DFT results

Si2TiV (Cmmm)
functional: DFT (PBE)
average DOS within approximately ±0.2 eV of the Fermi level: 0.652 states/eV per atom

arsenious sulfide, sheet, uniaxially strained in-plane by +2%, normal to a shortest lattice vector, remaining dimensions unchanged
functional: PBE+D4
EA: 3.81 eV

ordered In0.25Ga0.75Te0.25Se0.75 (P3m1), [1-100]–[11-20] shear strain: +1.2%
functional: PBEsol+D3(BJ)
calculated Eg (direct): 0.171 eV

GeIn2O7Si (Cm)
functional: MACE-MPA-0 (machine-learned potential)
remark: without LO-TO splitting
highest Γ-point phonon frequency: 1009 cm^-1

lead(II) titanate (R3m)
functional: SevenNet-l3i5 (machine-learned potential)
ΔEf: -2.31 eV atom⁻¹
measured: PbTiO3 (P4mm): formation enthalpy = -1194 kJ/mol (298 K, Kubaschewski's thermochemical tables)

Mo2Ta2W (I4mm)
functional: DFT (PBEsol)
calculated VBM–CBM gap: 0.00 eV

PZnZr (P-62m), +2.4% uniaxial deformation along [0001]
functional: PBE+rVV10L
mean atomic volume: 16.2 Å^3/atom

AlCrO4Zn (Imma)
functional: r2SCAN meta-GGA
total magnetic moment per atom: 0.00 Bohr magnetons per atom

ordered Sn0.5Ge0.5Te (P4/mmm), ε_biax = +3% in the (001) plane
functional: vdW-DF2
strain energy: 17.24 meV atom⁻¹
average in-plane stress (tensile positive): 2.494 GPa

HgS5Sn4 (I4/mmm)
functional: DFT (PBE)
ΔEf: -0.33 eV atom⁻¹

tetragonal zirconium(IV) oxide
functional: DFT-LDA
remark: doubtful
hole conductivity effective mass (directional harmonic mean): 1.477 m_e

Al3N8V3 (R-3m), ε_biax = -1.5% in the (0001) plane
functional: PET-MAD-S 1.6+D3(BJ) (machine-learned potential)
strain energy: 5.846 meV atom⁻¹
average in-plane stress (tensile positive): -6.622 GPa

Cr2CuS2Te2 (Cm)
functional: HSE06 hybrid DFT
calculated VBM–CBM gap: 0.00 eV

AlGaN3Sc (I4mm), +3% uniaxial deformation along [110]
functional: MACE-MPA-0 (machine-learned potential)
mean atomic volume: 10.2 Å^3/atom

ordered Sn0.5Si0.5O2 (Cmmm)
functional: r2SCAN meta-GGA
static dielectric constant κ: 12.5

ordered In0.2Ga0.6Al0.2P (R3m)
functional: DFT (PBEsol)
remark: doubtful
static dielectric constant κ: 12.5

AlBiIn4P4 (Cm)
functional: PBEsol+D3
mean atomic volume: 26.3 Å^3/atom

TaNb2P3 (Amm2)
functional: DFT (PBEsol)
crystal density: 8.184 g/cm3
mean nearest-neighbor separation: 2.521 Å
cell parameter a: 3.320 Å
b-axis lattice constant: 3.287 Å
length of lattice vector c: 17.09 Å
mean distance between the phosphorus site and the 6 closest atoms: 2.522 Å

PtS2Se2Sn, sheet
functional: rSCAN
hole conductivity effective mass (directional harmonic mean): 0.406 m_e

BaCaO4Ti (I4mm), ε_biax = -0.8% in the (100) plane
functional: MACE-MPA-0 (machine-learned potential)
mean atomic volume: 14.2 Å^3/atom

dirubidium trisulfide (Cmc2_1), +1% biaxial (100) strain at constant perpendicular cell length
functional: HSE06@PBE
calculated VBM–CBM gap: 2.33 eV

Cu7NaO4 (C2/m)
functional: PBE+D3(BJ)
hole conductivity effective mass (directional harmonic mean): 1.151 m_e

Cd2SSe (Cm)
functional: PET-OMAD-S (machine-learned potential)
energy difference ΔE with respect to the Cm arrangement having 44% dissimilar-atom pairs: 1.562 meV atom⁻¹

Ba3O9Ti2Zr (P4mm), at p = 10 GPa
functional: DFT (PBEsol)
CBM effective mass: 0.60 m_e